Compound; Symmetry; System; Functional; Result; experimental value
MgGeAsP; I212121; 1:1 superlattice; r²SCAN; "crystal density 3.621 g/cm³; mean nearest-neighbor separation 2.416 Å; a-axis length 5.811 Å; b-axis length 5.892 Å; lattice constant c 10.87 Å; mean interatomic distance between arsenic and its 4 nearest neighbouring atoms 2.511 Å"; -
TaNbCN; P3m1; 3 + 3 superlattice; PBEsol; "crystal density 11.35 g/cm³; mean nearest-neighbor separation 2.214 Å; a-axis length 2.979 Å; lattice constant c 17.14 Å; mean interatomic distance between nitrogen and its 6 nearest neighbouring atoms 2.237 Å; mean interatomic distance between carbon and its 6 nearest neighbouring atoms 2.234 Å"; -
magnesium copper tin antimonide Mg2Cu2SnSb; Pmn21; 2:2 superlattice; r²SCAN; "crystal density 5.882 g/cm³; mean nearest-neighbor separation 2.659 Å; a-axis length 4.347 Å; b-axis length 8.756 Å; lattice constant c 6.174 Å; mean interatomic distance between tin and its 4 nearest neighbouring atoms 2.681 Å"; -
Pb2FeSe2Te; P3m1; -; PBEsol; "crystal density 8.229 g/cm³; mean nearest-neighbor separation 2.852 Å; a-axis length 4.107 Å; lattice constant c 10.44 Å; mean interatomic distance between iron and its 6 nearest neighbouring atoms 2.724 Å"; -
Fe4CoCuNi2; P4/mmm; 2 + 2 superlattice; PBE; "crystal density 8.376 g/cm³; mean nearest-neighbor separation 2.515 Å; a-axis length 2.526 Å; lattice constant c 28.80 Å; mean interatomic distance between cobalt and its 12 nearest neighbouring atoms 2.515 Å; mean interatomic distance between copper and its 12 nearest neighbouring atoms 2.571 Å"; -
GaBIn2P4; P-4m2; 2:2 superlattice; PBE; "crystal density 4.332 g/cm³; mean nearest-neighbor separation 2.327 Å; a-axis length 3.818 Å; lattice constant c 22.83 Å; mean interatomic distance between gallium and its 4 nearest neighbouring atoms 2.359 Å; mean interatomic distance between boron and its 4 nearest neighbouring atoms 2.166 Å"; -
NbWAl10; P312; 1 + 1 superlattice; PBEsol; "crystal density 4.848 g/cm³; mean nearest-neighbor separation 2.754 Å; a-axis length 4.926 Å; lattice constant c 8.908 Å; mean interatomic distance between tungsten and its 12 nearest neighbouring atoms 2.793 Å; mean interatomic distance between niobium and its 12 nearest neighbouring atoms 2.815 Å"; -
intermetallic Fe2CoAu; Pmmm; -; PBE; "crystal density 11.51 g/cm³; mean nearest-neighbor separation 2.480 Å; a-axis length 2.756 Å; b-axis length 3.499 Å; lattice constant c 5.500 Å; mean interatomic distance between gold and its 12 nearest neighbouring atoms 2.739 Å"; -
HfSTe; P3m1; -; PBE+D3(BJ); "crystal density 7.452 g/cm³; mean nearest-neighbor separation 2.647 Å; a-axis length 3.734 Å; lattice constant c 6.241 Å; mean interatomic distance between tellurium and its 3 nearest neighbouring atoms 2.881 Å"; -
ScNbO4; Cmmm; -; PBE; "crystal density 4.605 g/cm³; mean nearest-neighbor separation 2.008 Å; a-axis length 6.708 Å; b-axis length 6.921 Å; lattice constant c 3.136 Å; mean interatomic distance between niobium and its 6 nearest neighbouring atoms 2.008 Å"; -
gadolinium lanthanum yttrium oxide Gd2LaYO6; P3m1; 1:1 superlattice; PBEsol; "crystal density 7.447 g/cm³; mean nearest-neighbor separation 2.318 Å; a-axis length 3.743 Å; lattice constant c 11.73 Å; mean interatomic distance between lanthanum and its 7 nearest neighbouring atoms 2.465 Å; mean interatomic distance between yttrium and its 7 nearest neighbouring atoms 2.378 Å"; -
Pd2GeSi; Pmn21; -; PBEsol; "crystal density 8.580 g/cm³; mean nearest-neighbor separation 2.458 Å; a-axis length 3.487 Å; b-axis length 5.667 Å; lattice constant c 6.141 Å; mean interatomic distance between palladium and its 10 nearest neighbouring atoms 2.687 Å"; -
Ti2CuRuNi2Al2; P4mm; 1:1 superlattice; PBE; "crystal density 6.606 g/cm³; mean nearest-neighbor separation 2.573 Å; a-axis length 3.010 Å; lattice constant c 11.98 Å; mean interatomic distance between ruthenium and its 14 nearest neighbouring atoms 2.767 Å; mean interatomic distance between copper and its 14 nearest neighbouring atoms 2.809 Å"; -
TaNbAsP; Pmn21; 2:2 superlattice; PBE; "crystal density 9.389 g/cm³; mean nearest-neighbor separation 2.561 Å; a-axis length 3.380 Å; b-axis length 6.856 Å; lattice constant c 11.59 Å; mean interatomic distance between niobium and its 6 nearest neighbouring atoms 2.588 Å"; -
PdIrCo2Si4; Pm; 2 + 2 superlattice; PBE; "crystal density 8.323 g/cm³; mean nearest-neighbor separation 2.313 Å; a-axis length 6.105 Å; b-axis length 3.210 Å; lattice constant c 10.77 Å; interaxial angle β in the conventional cell 90.00 deg"; -
AlInGa2SbAs3; P3m1; 3:3 superlattice; PBE; "crystal density 4.871 g/cm³; mean nearest-neighbor separation 2.549 Å; a-axis length 4.221 Å; lattice constant c 41.61 Å; mean interatomic distance between indium and its 4 nearest neighbouring atoms 2.701 Å; mean interatomic distance between aluminum and its 4 nearest neighbouring atoms 2.553 Å"; -
SiGe; I-4m2; 3:3 superlattice; r²SCAN; "crystal density 3.915 g/cm³; mean nearest-neighbor separation 2.393 Å; a-axis length 3.927 Å; lattice constant c 16.62 Å; mean interatomic distance between germanium and its 4 nearest neighbouring atoms 2.424 Å; mean interatomic distance between silicon and its 4 nearest neighbouring atoms 2.382 Å"; -
antifluorite Mg2Si; -; -; r²SCAN; "crystal density 2.011 g/cm³; mean nearest-neighbor separation 2.740 Å; a-axis length 6.328 Å; mean interatomic distance between silicon and its 8 nearest neighbouring atoms 2.740 Å"; density = 2 g/cm³ (antifluorite), a = 6.39 Å (fluorite, X-ray powder diffraction)
Hf2MoWN4; P-6m2; 1 + 1 superlattice; PBE; "crystal density 13.18 g/cm³; mean nearest-neighbor separation 2.190 Å; a-axis length 2.987 Å; lattice constant c 11.29 Å; mean interatomic distance between molybdenum and its 6 nearest neighbouring atoms 2.179 Å; mean interatomic distance between tungsten and its 6 nearest neighbouring atoms 2.158 Å"; -
SnPtSSeTe2; P3m1; 2:2 superlattice; PBE+D3(BJ); "crystal density 7.895 g/cm³; mean nearest-neighbor separation 2.683 Å; a-axis length 3.919 Å; lattice constant c 21.51 Å; mean interatomic distance between platinum and its 6 nearest neighbouring atoms 2.596 Å; mean interatomic distance between tin and its 6 nearest neighbouring atoms 2.826 Å"; -
intermetallic Co2AgPd; P-6m2; 4:4 superlattice; PBE; "crystal density 9.863 g/cm³; mean nearest-neighbor separation 2.662 Å; a-axis length 2.705 Å; lattice constant c 35.29 Å; mean interatomic distance between silver and its 12 nearest neighbouring atoms 2.740 Å; mean interatomic distance between palladium and its 12 nearest neighbouring atoms 2.668 Å"; -
rubidium lithium sulfide RbLiS; P4/nmm; -; r²SCAN; "crystal density 2.934 g/cm³; mean nearest-neighbor separation 2.801 Å; a-axis length 4.409 Å; lattice constant c 7.247 Å; mean interatomic distance between sulfur and its 4 nearest neighbouring atoms 2.544 Å"; a = 4.424, c = 7.255 Å (diffraction)
intermetallic KNaAu2; P4/mmm; -; PBE; "crystal density 7.043 g/cm³; mean nearest-neighbor separation 3.156 Å; a-axis length 3.776 Å; lattice constant c 7.540 Å; mean interatomic distance between potassium and its 14 nearest neighbouring atoms 3.615 Å"; -
intermetallic CuPt; P4/mmm; 1:1 superlattice; PBE; "crystal density 15.46 g/cm³; mean nearest-neighbor separation 2.671 Å; a-axis length 2.761 Å; lattice constant c 3.645 Å; mean interatomic distance between platinum and its 12 nearest neighbouring atoms 2.701 Å; mean interatomic distance between copper and its 12 nearest neighbouring atoms 2.701 Å"; CuPt (hongshiite, R-3m): density = 15.75 g/cm³
HfZrV2Si2Ge2; Pmm2; 1 + 1 superlattice; PBEsol; "crystal density 7.500 g/cm³; mean nearest-neighbor separation 2.627 Å; a-axis length 3.970 Å; b-axis length 6.773 Å; lattice constant c 4.718 Å; mean interatomic distance between zirconium and its 10 nearest neighbouring atoms 2.818 Å"; -
Hf2CN; P4/mmm; 1:1 superlattice; PBE; "crystal density 13.14 g/cm³; mean nearest-neighbor separation 2.295 Å; a-axis length 3.246 Å; lattice constant c 4.592 Å; mean interatomic distance between nitrogen and its 6 nearest neighbouring atoms 2.296 Å; mean interatomic distance between carbon and its 6 nearest neighbouring atoms 2.296 Å"; -
MoWSSe3; P3m1; 2 + 2 superlattice; PBE+D3(BJ); "crystal density 7.954 g/cm³; mean nearest-neighbor separation 2.489 Å; a-axis length 3.244 Å; lattice constant c 25.15 Å; mean interatomic distance between tungsten and its 6 nearest neighbouring atoms 2.503 Å; mean interatomic distance between molybdenum and its 6 nearest neighbouring atoms 2.495 Å"; -
hafnium zirconium titanium germanide HfZrTi2Ge4; Pmm2; 1:1 superlattice; PBEsol; "crystal density 7.988 g/cm³; mean nearest-neighbor separation 2.685 Å; a-axis length 3.802 Å; b-axis length 7.584 Å; lattice constant c 4.729 Å; mean interatomic distance between zirconium and its 12 nearest neighbouring atoms 2.921 Å"; -
intermetallic HfTi; P-6m2; 1:1 superlattice; PBEsol; "crystal density 9.775 g/cm³; mean nearest-neighbor separation 2.965 Å; a-axis length 3.051 Å; lattice constant c 4.771 Å; mean interatomic distance between hafnium and its 12 nearest neighbouring atoms 3.008 Å; mean interatomic distance between titanium and its 12 nearest neighbouring atoms 3.008 Å"; -
CsSnCl2Br; P4/mmm; -; r²SCAN; "crystal density 3.677 g/cm³; mean nearest-neighbor separation 3.044 Å; a-axis length 5.569 Å; lattice constant c 5.860 Å; mean interatomic distance between chlorine and its 2 nearest neighbouring atoms 2.785 Å"; -
HfNbCN; R3m; 4:4 superlattice; r²SCAN; "crystal density 10.74 g/cm³; mean nearest-neighbor separation 2.232 Å; a-axis length 3.198 Å; lattice constant c 62.27 Å; mean interatomic distance between hafnium and its 6 nearest neighbouring atoms 2.268 Å; mean interatomic distance between niobium and its 6 nearest neighbouring atoms 2.246 Å"; -
Sr6SnGeO2; P4/mmm; 1:1 superlattice; PBEsol; "crystal density 4.843 g/cm³; mean nearest-neighbor separation 2.729 Å; a-axis length 7.138 Å; lattice constant c 5.042 Å; mean interatomic distance between tin and its 12 nearest neighbouring atoms 3.583 Å; mean interatomic distance between germanium and its 12 nearest neighbouring atoms 3.553 Å"; -